ZrSn3O8 [Pmmm, No. 47] by r²SCANh → calculated E_gap 3.2 eV
Ti2VC2 [R-3m, No. 166] by r2SCAN meta-GGA → calculated E_gap 0.0 eV
CsRb3Sr2Ca2As4 [Fmm2, No. 42], at 1.5 GPa by LMBJ → calculated E_gap 2.5 eV
ZnCo3Al2 [P4/mmm], on the lattice of MgCo3Al2 by HISS → calculated E_gap 0.0 eV
YSc6InN8 [Cmmm, No. 65] by SCAN0 → calculated E_gap 2.4 eV
Ga2AlTe3 [C2/m], +2.4% uniaxial strain along [010], other dimensions held by HSE06+D3(BJ) → calculated E_gap 1.7 eV
BaGe2O5 [C2/c, No. 15] by DD-RSH-CAM → calculated E_gap 5.7 eV
Zn2ScAl3O8 [R-3m, No. 166], using the Zn2ScGa3O8 cell parameters by HSE06 hybrid DFT → calculated E_gap 5.0 eV
Mg2CuInS4 [I-42m] by HSE06 hybrid DFT → calculated E_gap 2.4 eV
B2 CoAl [Pm-3m, No. 221], +3% biaxial strain in (111), no Poisson relaxation by HSE06 hybrid DFT → calculated E_gap 0.0 eV; vs measured: unstrained CoAl (Pm-3m): band gap 0 eV (metallic, no gap)
Cd4SnS5 [I4/mmm, No. 139], using the Pb4SnS5 cell parameters by r2SCAN meta-GGA → calculated E_gap 0.0 eV
SrGa4O7 [C2/c], +1.6% uniaxial strain along [001], other dimensions held by r²SCAN-L → calculated E_gap 2.8 eV
Ge2Sn5Si [Cmm2, No. 35], (001)-plane biaxial strain: +3% by rMGGAC → calculated E_gap 0.0 eV
FeCo2AlC [P4/mmm], -2% biaxial strain in the (100) plane by HSE06 hybrid DFT → calculated E_gap 0.0 eV
PbFI [P4/nmm, No. 129] by RS-DDH → calculated E_gap 3.6 eV
LiBaSb [P6_3/mmc, No. 194] by evGW0@r²SCAN → calculated E_gap 1.5 eV
KTaO3 [Pm-3m, No. 221], uniaxially strained by +1.2% along [001] by PBEsol0 → calculated E_gap 4.2 eV; vs measured: unstrained KTaO3 (Pm-3m): band gap 3.6 eV (powder, diffuse reflectance absorption spectroscopy)
VTe2 [P-6m2, No. 187], using the MoTe2 cell parameters by DFT-LDA → calculated E_gap 0.0 eV
TaIrSn [F-43m] by AM05 → calculated E_gap 0.9 eV; vs measured: optical gap 2.4 eV (diffuse reflectance)
delafossite CuAlO2 [R-3m, No. 166], uniaxially strained by +0.8% along [11-20] by HSE06 hybrid DFT → calculated E_gap 3.5 eV
In3AlAs2Sb2 [P3m1, No. 156], uniaxially strained by -2% along [0001] by MS2 → calculated E_gap 0.0 eV
NiPtB2 [I-4m2, No. 119], at 4.5 GPa by HSE06 hybrid DFT → calculated E_gap 0.0 eV
CaOBr [C2/m, No. 12] by ωB97X → calculated E_gap 9.8 eV
MgY2S3 [P-3m1, No. 164] by HSE06 hybrid DFT → calculated E_gap 0.0 eV
chalcopyrite CuGaTe2 by DFT (PBEsol) → calculated E_gap 0.3 eV; vs measured: band gap 1.24 eV (chalcopyrite)
KTlH2Cl4 [I422] by HSE06 hybrid DFT → calculated E_gap 5.2 eV
CsNaTeBr4Cl2 [C2, No. 5] by AM05 → calculated E_gap 2.8 eV
Mg5CdPt4Au2 [I4/mmm], at 10 GPa by WC → calculated E_gap 0.0 eV
Sr3Ca3As4P2 [P-62m] by HISS+SOC → calculated E_gap 0.9 eV
V6C3N [R3], on the lattice of Ta6C3N by optB88-vdW → calculated E_gap 0.0 eV
AlVO4 [P2/c, No. 13] by r²SCANh → calculated E_gap 2.6 eV
LaMoN3 [Pmc2_1, No. 26] by DFT (PBEsol) → calculated E_gap 0.3 eV